Sc₂LuS₄ in C2/m
functional: r2SCAN+SOC
DOS near EF (about ±0.2 eV): 0.295 states/eV per atom

MgGe₃S₂Se₂ in R3̄m
functional: hybrid DFT (HSE06)
calculated energy band gap: 0.78 eV

PbTaTi₂ in P4/mmm
functional: DFT (r2SCAN)
remark: without LO-TO splitting
highest optical phonon frequency at Γ: 255 cm-1

Ga4NP3 in Amm2
functional: DFT (PBEsol)
V/N: 17.7 Å^3/atom

alpha-ZrSi in Pnma
functional: WC
V/N: 17.4 Å^3/atom
expt.: volume = 17.41 Å³/atom (diffraction)

InPt₃Sb in P6̄m2, cell parameters taken from Ni₃InSb
functional: vdW-DF3-opt1
DOS near EF (about ±0.2 eV): 0.329 states/eV per atom

CsHTe in P2₁/m
functional: r2SCAN+D3(BJ)-ATM
V/N: 38.7 Å^3/atom

HfScB4 in P6/mmm, 1 + 1 superlattice
functional: PET-OMAD-S (machine-learned potential)
elastic stiffness constant C44: 193.0 GPa
Voigt-Reuss-Hill Poisson ratio ν_VRH: 0.129
longitudinal wave speed cL in a polycrystal: 7.831 km s⁻¹
transverse sound velocity vt of the polycrystalline aggregate: 5.110 km s⁻¹
Debye temperature from elastic constants: 779.6 K